Calculated properties

Within DFT (PBEsol), the (11-20) surface of TaNbC (P3m1) (4.7 Å film) is found to have an E$_{surf}$ of 3.5 J m⁻².
Within HSE06@PBE, the GaAl$_2$P$_3$ (11$\bar{2}$0) surface (P3m1, #156) (film thickness 3.9 Å) is found to have an E$_{vac}$ − E$_{CBM}$ of 3.5 eV.
Within SevenNet-l3i5 (machine-learned potential), the MgSnSTe (11$\bar{2}$0) surface (R3m, #160) (film thickness 6.1 Å) is found to have an E$_{surf}$ of 0.2 J m⁻².
the Ba$_2$Ni$_5$Ge$_4$ (100) surface (C2/m, #12) (film thickness 16.2 Å) was studied in WC, where its calculated E$_{gap}$ equals 0.0 eV.
the Zn$_2$SSe (11$\bar{2}$0) surface (R3m, #160) (film thickness 7.9 Å) was studied in DFT-LDA, where its E$_{vac}$ − E$_{CBM}$ equals 3.6 eV.
Within DFT (PBEsol), v$_{\mathrm{C}}^{0}$ in Ti$_2$CN (R$\bar{3}$m, #166) (supercell size: 28 atoms) is found to have an electronic density of states near the Fermi level (within about 0.4 eV) of 0.316 states/eV per atom.
the Sn$_2$Si$_3$C$_2$Ge$_3$ (11$\bar{2}$0) surface (R3m, #160) (film thickness 7.4 Å) was studied in DFT-LDA, where its E$_{surf}$ equals 0.7 J m⁻².
Within DFT (PBE), the (110) surface of ZnTe (F-43m) (10.9 Å film) is found to have an E$_{vac}$ − E$_{CBM}$ of 3.6 eV. Experimentally, ZnTe (F-43m) has an electron affinity of 3.5 eV (300 K).
Within BLYP, B$_{\mathrm{i}}^{0}$ in WMoB (P3m1, #156) (27-atom simulation cell, with respect to the elemental phases) (remark: doubtful: it includes the strain energy of another functional's geometry) is found to have a formation enthalpy of 0.9 eV.
YNi$_5$ (P6/mmm, #191) was studied in DFT (PBE), where its cell length a equals 4.887 Å and its c equals 3.961 Å. As measured, YNi5 (P6/mmm) has a = 4.891, c = 3.961 Å (CaCu5 type).
Within DFT-LDA, Cs$_4$WSeO$_6$ (P3, #143) is found to have a ΔE$_f$ of -1.9 eV/atom.
the M'-YTaO$_4$ (010) surface (P2/c, #13) (film thickness 11.1 Å) was studied in DFT (PBE), where its valence band maximum below the vacuum level equals 7.5 eV.
B$_{\mathrm{Si}}$ (next to 3 Ge and 1 Si) in Sn$_4$GeSi$_3$ (R3m, #160) (biaxial ε$_∥$ = +1% on (0001), doping level 1/12) was studied in DFT (PBEsol), where its cell length a equals 4.266 Å, its c equals 41.81 Å, its average bond length at the dopant site (4 nearest neighbors) equals 2.248 Å and its lattice volume change on a per-atom basis equals -0.556 %.
Within DFT (r2SCAN), the (10-10) surface of LaY (P63/mmc) (12.7 Å film) is found to have an electronic density of states near the Fermi level (within about 0.2 eV) of 1.660 states/eV per atom.
Within PBE+D3, the Al$_2$S$_3$ (10$\bar{1}$1) surface (R$\bar{3}$c, #167) (film thickness 5.0 Å) is found to have an E$_{surf}$ of 0.7 J m⁻².
The (100) surface of Al3B2P5 (Imm2) (7.2 Å film) was studied in HSE06@PBE, where its calculated direct gap E$_g$,dir equals 1.750 eV.
Within rSCAN, CrSi$_2$ (P6$_4$22, #181) is found to have a calculated direct gap E$_g$,dir of 0.762 eV. In experiments on it, the smallest direct gap is 0.67 eV (optical absorption).
Within DFT-LDA, the (0001) surface of beta-Sn3N4 (P63/m) (3.4 Å film) (remark: doubtful: it includes the strain energy of another functional's geometry) is found to have an E$_{surf}$ of 1.0 J m⁻².
A two-dimensional crystal of Cd2AsBr (R3m) (1 layer) was studied in LAK (remark: doubtful: it includes the strain energy of another functional's geometry), where its ΔE$_f$ equals -0.5 eV/atom.
Within r²SCAN+rVV10, Al2GaAs3 (Cmc21) is found to have a conduction-band effective mass of 0.30 m_0.
InScN$_2$ (Cm, #8) was studied in r²SCAN+D3(BJ)-ATM, where its calculated largest gap near E$_F$ equals 2.111 eV and its calculated E$_{gap}$ (HOMO-LUMO) equals 2.111 eV.
the HfZrSi$_2$ (010) surface (Pmc2$_1$, #26) (film thickness 15.9 Å) was studied in PET-MAD-S 1.6 (machine-learned potential), where its E$_{surf}$ equals 2.3 J m⁻².
Within DFT-LDA, v$_{\mathrm{In}}^{0}$ in CuAu-I InAlAs$_2$ (biaxial ε$_∥$ = -2.4% on (001), 32 atoms/cell) is found to have a calculated largest gap near E$_F$ of 0.338 eV and a calculated E$_{gap}$ (HOMO-LUMO) of 0.000 eV.
Within DFT (PBEsol), Si$_{\mathrm{Ge}}$ in lonsdaleite Ge (1/36 substitution) is found to have a cell length a of 4.002 Å, a c of 6.602 Å, an average bond length at the dopant site (4 nearest neighbors) of 2.420 Å and a lattice volume change on a per-atom basis of -0.391 %.
A film, in (110) orientation, of Cs$_2$PtBr$_6$ (~8 Å thick, outermost Br replaced by H) was studied in hybrid DFT (HSE06), where its E$_{vac}$ − E$_{CBM}$ equals 2.6 eV.
the Ga (010) surface (Cmce, #64) (film thickness 3.9 Å) was studied in PBE+rVV10L (remark: doubtful: it includes the strain energy of another functional's geometry), where its E$_{surf}$ equals 0.7 J m⁻². Experimentally, Ga (Cmce) has a mean surface energy of 0.767 J/m² (283 to 293 K).
the BiSbSe$_3$ (100) surface (Pnma, #62) (film thickness 11.6 Å) was studied in DFT (PBE), where its mean nearest-neighbour (NN) spacing equals 2.719 Å, its extent of the slab's atomic coordinates along the surface normal equals 11.88 Å and its minimum distance between any two atoms equals 2.590 Å.
A nanosheet of Sb$_2$Se$_2$Te (R$\bar{3}$m, #166) (2-layer slab) was studied in PBE+D3(BJ), where its calculated direct gap E$_g$,dir equals 0.451 eV.
Within DFT (PBEsol), Sc$_2$AlN$_3$ (I4/mmm, #139) is found to have a cell volume per atom of 10 Å^3/atom.
As$_{\mathrm{i}}^{0}$ in Ga$_2$NAs (P3m1, #156) (32-atom simulation cell, with respect to the elemental phases) was studied in MACE-MPA-0 (machine-learned potential), where its formation enthalpy equals 2.4 eV.
ReSTe (F$\bar{4}$3m, #216) was studied in PET-MAD-S 1.6 (machine-learned potential), where its cell volume per atom equals 21 Å^3/atom. Measurements on ReSTe (F-43m) find a volume of 21.19 Å³/atom (diffraction).
Within MACE-MPA-0 (machine-learned potential), Mo$_2$CrWB$_{16}$ (P$\bar{1}$, #2) is found to have a bulk modulus K of 281 GPa.